Computed values

With SevenNet-0 (machine-learned potential), we obtain for BiTaO4 in I41/amd a volume of 16.1 Å³/atom. As measured, BiTaO4 (Pnna) has a volume of 13.72 Å³/atom (diffraction).
With HSE06, we obtain for SnSeS in #24 (m/n superlattice, m = 1, n = 1) (remark: doubtful: two programs disagree under PBEsol) a lattice constant b of 6.265 Å.
Calculations on Na2Sr2ZnHgBi2 in #115 (m/n superlattice, m = 2, n = 2) with PBEsol yield a volume of 29.0 Å³/atom.
Calculations on Ni2Al in I4/mcm with vdW-DF-C09 yield a density of states within about 0.4 eV of the Fermi level of 0.752 states/eV per atom.